Relaxed structures from a DFT study of Cd on Si's site in ZrSiO4 (I41/amd)

They can include metastable forms and reference structures, such as a clean host or a free molecule. Learned potentials proposed many of the starting structures, and made any amorphous part.

A periodic cell (CdO64Si15Zr16, atomic moments summing to 1.8 μB), relaxed in r2SCAN with forces of up to 0.64 eV/Å left:
96
Lattice="6.6226 -6.6226 5.988 6.6226 6.6226 5.988 -6.6226 -6.6226 5.988" pbc="T T T"
O -1.204 -1.628 2.681
O 1.228 -1.629 2.704
O 1.395 1.238 3.715
Si 0.001 -1.659 3.77
Zr 3.393 1.616 3.851
O 3.313 -2.898 4.185
O 3.398 -0.472 4.179
O 0.004 -2.913 4.806
O -0.069 -0.512 4.916
Zr 0 -4.984 5.251
Si 3.309 -1.674 5.252
O 4.474 -5.05 5.586
O -2.104 -4.963 5.697
O 2.073 -4.978 5.697
O -4.559 -4.932 5.702
O 4.588 1.644 5.715
O 2.147 1.694 5.823
O 2.083 -1.669 6.317
O 4.512 -1.59 6.324
Si 3.328 -4.981 6.732
Zr 6.599 -1.592 6.655
Si -3.329 -4.991 6.761
O 6.238 -3.581 6.789
Zr -0.005 -1.688 6.758
Si 3.395 1.659 6.822
Zr 6.629 4.958 6.766
O 6.61 -6.205 6.95
O -0.001 -6.193 7.148
O -0.009 -3.759 7.167
O 6.638 0.453 7.179
O 6.638 2.877 7.195
O -3.302 -6.214 7.817
O 3.357 -6.186 7.821
O 3.356 -3.755 7.8
O -3.426 -3.791 7.865
O 3.371 0.431 7.874
O 3.414 2.884 7.875
Zr -3.298 -8.287 8.243
Zr 3.331 -8.273 8.246
Si 0.017 -4.983 8.228
Cd 7.089 -4.506 8.24
Zr 3.319 -1.66 8.247
Si 6.625 1.656 8.262
O -1.208 -8.231 8.614
O 1.245 -8.194 8.616
O 7.815 -1.792 8.629
O -1.226 -1.692 8.681
O 1.221 -1.678 8.666
O 5.389 -1.656 8.677
O -1.187 -4.973 9.311
O 1.236 -4.967 9.296
O 5.414 1.636 9.342
O 7.849 1.634 9.323
O 5.401 -4.999 9.546
Si 0.019 -8.211 9.668
Zr 3.315 -4.975 9.723
Si 0.006 -1.665 9.74
Si 6.614 -1.691 9.731
Zr 9.92 1.636 9.734
Zr 3.317 1.655 9.774
O 9.899 -0.474 10.14
O 3.316 -9.496 10.169
O 3.311 -7.06 10.179
O 3.296 -2.886 10.156
O 9.944 -2.905 10.176
O 3.289 -0.441 10.191
O 0.049 -9.458 10.666
O 0.006 -7.018 10.776
O 0.015 -2.874 10.823
O 6.672 -2.922 10.789
O 6.65 -0.464 10.794
O 0.005 -0.419 10.777
Zr -0.051 -11.54 11.163
Si 3.307 -8.285 11.243
Zr 0.039 -4.945 11.24
Si 3.306 -1.676 11.24
Si 9.943 -1.677 11.235
Zr 6.687 -5.036 11.323
O 2.11 -4.967 11.655
O 4.564 -4.975 11.703
O 2.08 -8.283 12.303
O 4.509 -8.325 12.339
O 2.096 -1.687 12.323
O 4.542 -1.689 12.286
O 8.734 -1.67 12.311
O 11.167 -1.67 12.299
Si 3.317 -4.975 12.739
Zr 6.638 -1.668 12.702
O 6.637 -6.209 13.198
O 6.642 -3.738 13.18
O 3.292 -6.207 13.799
O 3.305 -3.761 13.812
Zr 3.307 -8.296 14.233
Si 6.643 -4.963 14.234
O 5.397 -4.969 15.271
O 7.867 -4.963 15.289

A periodic cell (CdO64Si15Zr16, charge -2), relaxed in r2SCAN with forces of up to 0.15 eV/Å left:
96
Lattice="6.6226 -6.6226 5.988 6.6226 6.6226 5.988 -6.6226 -6.6226 5.988" pbc="T T T"
O 1.2 -1.573 2.645
O -1.239 -1.679 2.691
Si -0.007 -1.65 3.731
Zr 3.34 1.673 3.874
O 3.277 -2.859 4.155
O 3.322 -0.437 4.183
O 0.022 -2.873 4.799
O 0.037 -0.428 4.8
Zr -0.003 -4.97 5.248
Si 3.314 -1.657 5.243
O 4.464 -4.889 5.598
O -4.535 -5.019 5.681
O -2.097 -4.995 5.696
O 2.07 -4.977 5.701
O 4.577 1.648 5.726
O 2.127 1.574 5.858
O 2.102 -1.656 6.31
O 4.531 -1.671 6.306
Zr 6.6 4.913 6.611
O 6.24 -6.407 6.744
Si 3.323 -4.971 6.747
Zr 6.628 -1.798 6.705
Zr 0.014 -1.657 6.709
Si -3.325 -4.966 6.763
Si 3.381 1.623 6.829
O 6.628 -3.732 6.929
O -0.002 -3.759 7.148
O -0.001 -6.183 7.153
O 6.637 0.393 7.19
O 6.635 2.838 7.179
O -3.402 -6.172 7.85
O 3.366 -6.214 7.783
O 3.339 -3.76 7.818
O -3.293 -3.732 7.8
O 3.412 0.399 7.884
O 3.362 2.856 7.879
Zr -3.327 -8.271 8.244
Zr 3.324 -8.286 8.239
Si 0.026 -4.969 8.24
Zr 3.341 -1.694 8.241
Si 6.62 1.615 8.242
Cd 7.014 -5.428 8.267
O -1.233 -8.227 8.637
O 1.224 -8.239 8.628
O 1.248 -1.774 8.592
O -1.207 -1.717 8.599
O 5.41 -1.707 8.668
O 7.863 -1.713 8.704
O -1.196 -4.984 9.302
O 1.248 -4.992 9.295
O 7.831 1.649 9.332
O 5.409 1.652 9.334
O 5.358 -4.933 9.569
Si 0.025 -1.74 9.649
Si 0 -8.255 9.691
O 8.043 -4.571 9.72
Si 6.621 -1.675 9.74
Zr 3.425 -4.978 9.786
Zr 3.308 1.635 9.769
Zr 9.914 1.657 9.753
O 3.295 -9.517 10.187
O 3.303 -7.08 10.157
O 3.308 -2.882 10.182
O 10.04 -2.852 10.156
O 3.312 -0.454 10.168
O 9.946 -0.43 10.19
O 0.081 -0.486 10.617
O -0.008 -9.509 10.678
O 0.007 -7.068 10.789
O -0.001 -2.935 10.754
O 6.622 -0.419 10.782
O 6.542 -2.809 10.898
Zr -0.048 -11.608 11.205
Si 3.311 -8.284 11.236
Zr 0.039 -5.026 11.237
Si 3.307 -1.663 11.239
Si 9.935 -1.665 11.236
Zr 6.63 -4.913 11.271
O 2.09 -4.985 11.682
O 4.532 -4.973 11.805
O 2.106 -8.275 12.314
O 4.545 -8.266 12.283
O 11.124 -1.769 12.314
O 2.088 -1.671 12.3
O 8.702 -1.673 12.286
O 4.508 -1.626 12.328
Zr 6.615 -1.639 12.726
Si 3.274 -4.977 12.785
O 6.629 -6.215 13.182
O 6.624 -3.733 13.196
O 3.258 -6.199 13.849
O 3.247 -3.741 13.836
Zr 3.311 -8.298 14.232
Si 6.629 -4.983 14.233
O 5.379 -4.98 15.266
O 7.865 -4.977 15.279

A periodic cell (CdO64Si15Zr16, charge -2), relaxed in r2SCAN with forces of up to 0.13 eV/Å left:
96
Lattice="6.6226 -6.6226 5.988 6.6226 6.6226 5.988 -6.6226 -6.6226 5.988" pbc="T T T"
O -1.246 -1.621 2.68
O 1.197 -1.56 2.655
Si -0.017 -1.615 3.727
Zr 3.346 1.683 3.865
O 3.279 -2.841 4.161
O 3.321 -0.416 4.177
O -0.004 -2.854 4.786
O 0.004 -0.423 4.829
Zr -0.018 -4.947 5.241
Si 3.297 -1.631 5.238
O 4.457 -4.915 5.59
O -4.557 -4.967 5.673
O -2.116 -4.954 5.692
O 2.059 -4.947 5.693
O 4.563 1.674 5.718
O 2.1 1.644 5.911
O 2.082 -1.634 6.302
O 4.509 -1.609 6.301
Zr 6.597 4.969 6.627
O 6.365 -6.354 6.744
Si 3.312 -4.947 6.739
Zr 6.605 -1.697 6.664
Zr -0.009 -1.643 6.703
Si -3.347 -4.946 6.757
O 6.511 -3.623 6.837
Si 3.377 1.665 6.836
O -0.012 -6.158 7.136
O -0.012 -3.737 7.134
O 6.616 0.44 7.184
O 6.615 2.877 7.181
O -3.384 -6.162 7.827
O 3.352 -6.18 7.784
O -3.349 -3.721 7.81
O 3.341 -3.728 7.802
O 3.412 0.436 7.888
O 3.394 2.896 7.886
Zr -3.34 -8.242 8.236
Zr 3.315 -8.248 8.233
Cd 6.887 -5.126 8.212
Si 0.016 -4.947 8.225
Zr 3.322 -1.66 8.234
Si 6.604 1.659 8.242
O -1.245 -8.18 8.614
O 1.216 -8.18 8.603
O -1.235 -1.723 8.594
O 1.225 -1.74 8.587
O 5.385 -1.666 8.667
O 7.834 -1.704 8.672
O -1.202 -4.953 9.289
O 1.233 -4.956 9.283
O 5.398 1.673 9.338
O 7.817 1.673 9.329
O 5.313 -4.925 9.604
Si -0.001 -1.71 9.642
Si -0.009 -8.206 9.662
Si 6.605 -1.656 9.725
Zr 9.897 1.678 9.749
Zr 3.387 -4.948 9.791
O 8.041 -4.779 9.76
Zr 3.299 1.67 9.769
O 3.281 -9.482 10.176
O 3.28 -7.048 10.157
O 3.281 -2.85 10.165
O 9.986 -2.841 10.156
O 3.286 -0.42 10.171
O 9.92 -0.417 10.168
O -0.001 -9.467 10.626
O 0.025 -0.442 10.588
O -0.01 -7.023 10.772
O -0.009 -2.897 10.756
O 6.615 -0.407 10.776
O 6.578 -2.814 10.861
Zr -0.06 -11.574 11.164
Si 3.292 -8.256 11.229
Zr 0.021 -4.969 11.228
Si 3.292 -1.639 11.23
Si 9.921 -1.641 11.228
Zr 6.614 -4.925 11.292
O 2.066 -4.95 11.682
O 4.508 -4.949 11.816
O 4.518 -8.252 12.286
O 2.085 -8.243 12.302
O 2.078 -1.652 12.296
O 11.122 -1.71 12.297
O 4.504 -1.623 12.304
O 8.698 -1.646 12.286
Zr 6.607 -1.621 12.704
Si 3.25 -4.949 12.788
O 6.6 -6.195 13.187
O 6.602 -3.702 13.191
O 3.226 -6.177 13.846
O 3.223 -3.717 13.841
Zr 3.287 -8.277 14.224
Si 6.613 -4.951 14.222
O 5.363 -4.947 15.255
O 7.854 -4.948 15.26

A periodic cell (CdO168Si41Zr42, charge -2), relaxed in r2SCAN with forces of up to 0.13 eV/Å left:
252
Lattice="-13.2452 0 5.988 -6.6226 -13.2452 0 3.3113 3.3113 14.9701" pbc="T T T"
O -4.527 -8.271 0.304
Si -3.316 -4.968 0.747
O -6.659 -12.863 0.919
O -9.933 -12.818 1.821
O -3.322 -6.193 1.815
O -3.318 -3.751 1.82
Cd -6.252 -11.211 2.248
Si -6.626 -4.95 2.241
Zr -3.293 -1.64 2.246
O -5.419 -8.344 2.637
O -7.862 -8.261 2.669
O -5.397 -1.653 2.672
O -1.226 -1.653 2.672
O -12.041 -11.584 3.33
O -7.842 -4.961 3.319
O -5.406 -4.963 3.313
O -7.901 -11.628 3.574
Si -6.632 -8.291 3.722
Zr -9.938 -4.973 3.742
Zr -3.313 -4.968 3.73
Si -6.612 -1.656 3.748
Zr -9.834 -11.597 3.796
O -9.949 -9.486 4.171
O -9.939 -7.05 4.179
O -3.334 -7.06 4.167
O -9.928 -2.878 4.161
O -3.309 -2.893 4.176
O -3.329 -0.459 4.184
O -13.252 -9.49 4.821
O -6.593 -9.501 4.81
O -13.244 -7.057 4.82
O -6.61 -7.064 4.793
O -6.614 -2.882 4.811
O -6.626 -0.441 4.823
O -0.072 -0.518 4.9
Zr -13.238 -11.589 5.23
Si -9.94 -8.276 5.242
Zr -6.626 -4.975 5.231
Si -9.931 -1.662 5.239
Si -3.319 -1.673 5.249
Zr -6.633 -11.647 5.271
Zr -13.246 -4.954 5.261
O -17.778 -11.559 5.669
O -15.339 -11.576 5.682
O -11.181 -11.586 5.702
O -11.15 -4.968 5.664
O -8.713 -4.966 5.664
O -4.535 -4.973 5.655
O -2.092 -4.976 5.658
O -8.732 -11.6 5.803
O -15.341 -8.296 6.311
O -11.156 -8.276 6.322
O -8.719 -8.283 6.314
O -4.523 -8.28 6.333
O -11.142 -1.671 6.309
O -8.707 -1.667 6.304
O -4.541 -1.669 6.32
O -2.112 -1.684 6.338
Zr -13.25 -8.282 6.739
Zr -6.622 -8.299 6.723
Si -9.934 -4.963 6.737
Si -3.314 -4.97 6.723
Zr -6.63 -1.657 6.738
Zr -13.25 -1.549 6.69
Si -16.564 -11.599 6.754
Si -9.984 -11.588 6.79
O -6.634 -6.199 7.145
O -6.629 -3.757 7.149
O -13.244 -10.369 7.171
O -6.646 -10.357 7.192
O -13.251 -6.202 7.168
O -13.244 -3.76 7.157
O -6.62 0.431 7.169
O -0.002 0.412 7.203
O -16.624 -10.386 7.84
O -9.936 -6.186 7.806
O -3.31 -6.186 7.797
O -3.321 -3.752 7.797
O -9.933 -3.749 7.814
O -9.918 0.416 7.808
O -9.983 -10.363 7.858
O -3.366 0.433 7.856
Si -13.237 -11.593 8.238
Zr -16.571 -8.293 8.232
Zr -9.939 -8.276 8.239
Zr -3.309 -8.274 8.249
Si -13.25 -4.966 8.227
Si -6.634 -4.98 8.215
Zr -3.321 -1.65 8.237
Zr -9.947 -1.642 8.243
Si 0.001 1.656 8.24
O -7.84 -1.673 8.647
O -14.476 -8.292 8.662
O -12.032 -8.28 8.666
O -7.851 -8.275 8.657
O -5.403 -8.279 8.662
O -5.408 -1.657 8.661
O -1.224 -1.667 8.664
O -12.014 -1.621 8.687
O -14.436 -11.593 9.323
O -12.018 -11.59 9.317
O -14.469 -4.983 9.303
O -12.03 -4.986 9.305
O -7.848 -4.975 9.296
O -5.411 -4.978 9.278
O -1.22 1.651 9.316
O 1.232 1.665 9.298
O -18.454 -11.967 9.724
Zr -9.936 -11.585 9.748
Si -13.256 -8.286 9.732
Si -6.629 -8.278 9.726
Zr -9.943 -4.968 9.725
Zr -3.313 -4.948 9.692
Si -13.254 -1.656 9.731
Si -6.631 -1.656 9.727
Si 0.002 -1.658 9.726
Zr -16.535 -11.615 9.861
O -3.306 -7.043 10.149
O -3.321 -2.852 10.133
O -16.553 -9.494 10.174
O -9.933 -9.493 10.174
O -9.941 -7.057 10.156
O -9.943 -2.902 10.172
O -9.812 -0.475 10.189
O -3.308 -0.424 10.167
O -13.244 -9.5 10.811
O -6.634 -9.502 10.792
O -13.257 -7.068 10.803
O -6.634 -7.054 10.791
O -13.241 -2.91 10.779
O -6.633 -2.877 10.792
O -6.624 -0.442 10.807
O 0 -0.438 10.795
Si -16.56 -8.274 11.236
Si -9.941 -8.27 11.236
Si -3.311 -8.264 11.225
Zr -13.245 -4.975 11.216
Zr -6.628 -4.967 11.21
Si -9.912 -1.686 11.247
Si -3.311 -1.648 11.226
Zr -6.605 1.652 11.225
Zr 0.001 1.651 11.22
O -8.721 -4.978 11.648
O -4.535 -4.891 11.584
O -2.079 -4.856 11.563
O -15.289 -11.595 11.714
O -11.158 -4.98 11.651
O -4.524 1.663 11.662
O -2.091 1.657 11.657
O -17.75 -11.518 11.852
O -15.335 -8.27 12.304
O -11.163 -8.272 12.302
O -8.724 -8.267 12.308
O -4.556 -8.262 12.262
O -11.141 -1.653 12.309
O -8.704 -1.695 12.332
O -4.533 -1.645 12.293
O -2.087 -1.648 12.291
Si -3.297 -4.897 12.631
Zr -13.248 -8.283 12.731
Zr -6.637 -8.283 12.721
Si -9.939 -4.973 12.722
Zr -13.25 -1.671 12.726
Zr -6.621 -1.657 12.725
Zr 0.003 -1.66 12.719
Si -3.304 1.666 12.732
Si -9.868 1.668 12.809
O -6.644 -10.39 13.122
O -13.233 -6.197 13.143
O -6.619 -6.176 13.138
O -13.235 -3.758 13.136
O -6.66 -3.74 13.115
O -0.007 0.425 13.141
O -13.223 -10.37 13.159
O -6.6 0.431 13.158
O -3.24 -6.151 13.595
O -3.313 -3.696 13.73
O -9.931 -10.359 13.8
O -9.944 -6.191 13.796
O -9.942 -3.756 13.796
O -3.307 0.445 13.798
O -16.446 -10.359 13.874
O -9.858 0.429 13.855
Zr -9.939 -8.273 14.233
Zr -3.365 -8.28 14.189
Si -13.235 -4.975 14.208
Si -6.651 -4.947 14.201
Zr -9.928 -1.667 14.236
Zr -3.31 -1.632 14.224
Si -0.01 1.648 14.211
Si -6.599 1.653 14.226
O -5.484 -8.351 14.564
O -12.019 -1.665 14.65
O -5.402 -1.657 14.643
O -1.221 -1.648 14.64
O -14.463 -8.271 14.652
O -12.029 -8.279 14.652
O -7.874 -8.272 14.67
O -7.836 -1.668 14.656
O -14.462 -4.971 15.262
O -12.023 -4.97 15.289
O -7.867 -4.978 15.276
O -5.441 -4.845 15.258
O -7.809 1.649 15.306
O 1.202 1.636 15.279
O -5.381 1.657 15.298
O -1.23 1.659 15.283
Zr -3.336 -4.94 15.581
Si -13.246 -8.279 15.726
Si -6.623 -8.289 15.721
O -3.684 -6.859 15.723
Zr -9.932 -4.976 15.724
Si -6.616 -1.663 15.724
Zr -9.911 1.645 15.735
Zr -3.3 1.671 15.731
O -9.955 -7.058 16.15
O -9.933 -2.888 16.148
O -3.314 -2.836 16.126
O -16.563 -9.494 16.157
O -9.948 -9.492 16.152
O -9.934 -0.46 16.151
O -3.314 -0.409 16.15
O -13.244 -9.502 16.792
O -13.25 -7.052 16.786
O -6.588 -7.048 16.764
O -13.234 -2.876 16.786
O -6.632 -2.872 16.804
O -6.606 -0.438 16.789
Si -9.938 -8.274 17.232
Zr -13.237 -4.964 17.199
Zr -6.61 -4.981 17.208
Si -9.934 -1.673 17.226
Zr -6.608 1.654 17.216
O -11.149 -4.961 17.641
O -8.713 -4.966 17.64
O -11.157 1.594 17.602
O -8.705 1.598 17.607
O -4.523 1.66 17.648
O -15.324 -8.282 18.26
O -11.173 -8.277 18.292
O -11.158 -1.669 18.29
O -8.712 -1.666 18.292
Zr -13.26 -8.273 18.729
Si -9.929 -4.962 18.715
Si -9.934 1.606 18.67
O -13.246 -6.175 19.113
O -13.24 -3.744 19.131
O -6.627 2.872 19.137
O -9.944 2.862 19.649
O -9.933 0.409 19.756
Si -13.242 -4.968 20.199
O -12.033 -1.666 20.631

A periodic cell (CdO168Si41Zr42, atomic moments summing to 1.8 μB), relaxed in r2SCAN:
252
Lattice="-13.2452 0 5.988 -6.6226 -13.2452 0 3.3113 3.3113 14.9701" pbc="T T T"
O -4.497 -8.177 0.29
Si -3.304 -4.964 0.746
O -6.247 -10.199 0.773
O -6.608 -12.84 0.933
O -9.936 -12.827 1.824
O -3.297 -6.183 1.82
O -3.305 -3.746 1.821
Cd -7.061 -11.152 2.245
Si -6.616 -4.944 2.246
Zr -3.311 -1.655 2.259
O -7.804 -8.41 2.629
O -5.383 -8.274 2.662
O -5.406 -1.661 2.668
O -1.216 -1.627 2.692
O -12.05 -11.587 3.318
O -7.837 -4.962 3.316
O -5.398 -4.961 3.316
O -8.012 -11.977 3.714
Si -6.602 -8.305 3.733
Zr -9.927 -4.973 3.743
Zr -3.303 -4.977 3.736
Si -6.622 -1.658 3.745
Zr -10.005 -11.621 3.847
O -9.933 -9.511 4.183
O -9.894 -7.078 4.157
O -3.308 -7.065 4.161
O -9.929 -2.887 4.167
O -3.299 -2.894 4.175
O -3.412 -0.467 4.197
O -13.239 -9.506 4.814
O -6.649 -9.53 4.806
O -13.232 -7.065 4.806
O -6.641 -7.075 4.79
O -6.623 -2.88 4.813
O -6.624 -0.44 4.819
O 0.068 -0.502 4.905
Zr -13.278 -11.596 5.246
Si -9.925 -8.287 5.247
Zr -13.241 -4.978 5.237
Zr -6.62 -4.975 5.231
Si -9.932 -1.662 5.235
Zr -6.677 -11.653 5.334
Si -3.326 -1.684 5.258
O -17.725 -11.659 5.572
O -15.328 -11.588 5.678
O -11.201 -11.594 5.709
O -11.149 -4.98 5.661
O -8.714 -4.974 5.661
O -4.532 -4.974 5.656
O -2.087 -4.974 5.657
O -8.759 -11.543 5.824
O -15.317 -8.292 6.299
O -11.151 -8.272 6.312
O -8.716 -8.292 6.328
O -4.536 -8.291 6.295
O -11.152 -1.67 6.306
O -8.717 -1.651 6.312
O -4.539 -1.693 6.336
O -2.097 -1.649 6.319
Si -16.579 -11.599 6.719
Zr -13.237 -8.288 6.736
Zr -6.627 -8.297 6.73
Si -9.932 -4.969 6.736
Si -3.309 -4.971 6.723
Zr -13.242 -1.686 6.747
Zr -6.627 -1.665 6.742
Si -10.009 -11.577 6.815
O -6.631 -6.2 7.143
O -6.636 -3.758 7.149
O -13.245 -10.375 7.17
O -6.624 -10.37 7.197
O -13.242 -6.202 7.155
O -13.24 -3.769 7.168
O -6.628 0.428 7.171
O -0.009 0.421 7.214
O -16.602 -10.373 7.785
O -9.932 -6.185 7.811
O -3.31 -6.191 7.79
O -3.306 -3.752 7.798
O -9.937 -3.746 7.805
O -9.961 0.44 7.809
O -10.02 -10.356 7.875
O -3.377 0.435 7.86
Si -13.245 -11.596 8.24
Zr -16.555 -8.278 8.218
Zr -3.312 -8.28 8.216
Si -13.241 -4.991 8.235
Si -6.631 -4.98 8.217
Zr -9.94 -1.653 8.232
Zr -3.315 -1.652 8.244
Zr -9.934 -8.27 8.251
Si -0.009 1.656 8.267
O -14.465 -8.288 8.655
O -12.025 -8.276 8.663
O -7.843 -8.281 8.662
O -5.404 -8.279 8.651
O -7.849 -1.659 8.657
O -5.411 -1.662 8.663
O -1.218 -1.658 8.662
O -12.033 -1.643 8.657
O -14.467 -11.59 9.304
O -12.039 -11.595 9.329
O -14.46 -4.988 9.303
O -12.02 -4.988 9.305
O -7.845 -4.974 9.296
O -5.407 -4.975 9.278
O -1.234 1.663 9.329
O 1.218 1.657 9.327
O -18.63 -11.613 9.541
Zr -16.544 -11.595 9.724
Si -13.248 -8.286 9.73
Si -6.619 -8.28 9.729
Zr -9.934 -4.963 9.73
Zr -3.308 -4.953 9.691
Si -6.631 -1.655 9.731
Si 0.004 -1.651 9.731
Zr -9.947 -11.58 9.766
Si -13.238 -1.654 9.751
O -16.543 -9.505 10.143
O -3.317 -7.043 10.129
O -3.307 -2.856 10.138
O -9.924 -9.487 10.181
O -9.926 -7.051 10.163
O -9.939 -2.876 10.153
O -9.922 -0.441 10.16
O -3.308 -0.422 10.168
O -13.245 -9.504 10.805
O -6.622 -9.495 10.809
O -13.247 -7.068 10.803
O -6.619 -7.056 10.797
O -13.247 -2.906 10.789
O -6.634 -2.874 10.801
O -6.629 -0.436 10.804
O 0.004 -0.431 10.805
Si -16.554 -8.288 11.216
Si -9.924 -8.264 11.243
Si -3.317 -8.267 11.189
Zr -13.241 -4.978 11.225
Zr -6.624 -4.964 11.209
Si -9.929 -1.66 11.231
Si -3.306 -1.647 11.226
Zr -6.628 1.653 11.233
Zr 0.002 1.661 11.242
O -15.341 -11.592 11.649
O -8.711 -4.962 11.648
O -4.537 -4.876 11.582
O -2.081 -4.898 11.596
O -17.794 -11.6 11.684
O -11.149 -4.966 11.655
O 2.096 1.649 11.655
O -4.533 1.667 11.668
O -2.088 1.669 11.671
O -15.339 -8.285 12.295
O -11.146 -8.267 12.309
O -8.703 -8.263 12.316
O -4.535 -8.274 12.26
O -11.136 -1.68 12.318
O -8.707 -1.657 12.302
O -4.528 -1.644 12.296
O -2.085 -1.642 12.296
Si -3.315 -4.886 12.641
Zr -13.243 -8.284 12.721
Zr -6.608 -8.27 12.729
Si -9.927 -4.965 12.723
Zr -13.236 -1.68 12.736
Zr -6.62 -1.657 12.724
Zr 0.009 -1.65 12.719
Si -9.93 1.65 12.727
Si -3.31 1.674 12.735
O -13.234 -6.197 13.144
O -6.606 -6.181 13.131
O -13.236 -3.759 13.144
O -6.624 -3.745 13.148
O -13.247 -10.374 13.153
O -6.61 -10.361 13.166
O -6.624 0.434 13.151
O 0.006 0.442 13.152
O -3.353 -6.138 13.632
O -16.552 -10.375 13.796
O -9.929 -10.355 13.806
O -9.922 -6.184 13.798
O -9.914 -3.752 13.804
O -3.302 -3.694 13.75
O -9.926 0.433 13.803
O -3.31 0.453 13.802
Zr -3.258 -8.22 14.124
Zr -9.928 -8.27 14.229
Si -13.232 -4.978 14.214
Si -6.61 -4.97 14.212
Zr -9.927 -1.66 14.224
Zr -3.305 -1.616 14.218
Si -6.621 1.652 14.225
Si 0.008 1.657 14.232
O -14.464 -8.28 14.638
O -12.022 -8.28 14.643
O -7.835 -1.666 14.649
O -5.394 -1.652 14.645
O -1.213 -1.649 14.643
O -7.827 -8.255 14.669
O -5.373 -8.249 14.652
O -12.019 -1.661 14.652
O -14.454 -4.972 15.276
O -12.013 -4.969 15.288
O -7.818 -5.003 15.303
O -5.385 -4.962 15.276
O -7.84 1.65 15.297
O 1.225 1.637 15.305
O -5.4 1.653 15.295
O -1.217 1.657 15.297
Zr -3.277 -4.891 15.611
Si -13.246 -8.28 15.711
Si -6.596 -8.296 15.726
Zr -9.923 -4.968 15.717
Si -6.613 -1.663 15.717
Zr -9.932 1.654 15.72
Zr -3.307 1.668 15.725
O -16.558 -9.496 16.122
O -9.939 -9.493 16.145
O -9.936 -7.057 16.144
O -9.919 -2.882 16.147
O -3.309 -2.843 16.139
O -9.927 -0.44 16.144
O -3.307 -0.414 16.146
O -13.244 -9.501 16.781
O -13.241 -7.057 16.779
O -6.486 -7.094 16.829
O -13.235 -2.87 16.788
O -6.599 -2.89 16.786
O -6.617 -0.447 16.794
Si -9.949 -8.276 17.214
Zr -13.233 -4.963 17.198
Zr -6.607 -4.978 17.215
Si -9.925 -1.659 17.215
Zr -6.618 1.65 17.213
O -11.135 -4.975 17.632
O -8.693 -4.988 17.642
O -8.712 1.647 17.639
O -4.529 1.657 17.641
O -15.329 -8.267 18.233
O -11.166 -8.278 18.285
O -11.143 -1.653 18.288
O -8.704 -1.664 18.286
Zr -13.239 -8.287 18.695
Si -9.921 -4.977 18.71
Si -9.929 1.648 18.715
O -13.25 -6.181 19.125
O -13.202 -3.74 19.11
O -6.606 2.858 19.119
O -9.929 0.433 19.792
O -9.929 2.892 19.756
Si -13.215 -4.952 20.187
O -12.018 -1.657 20.632
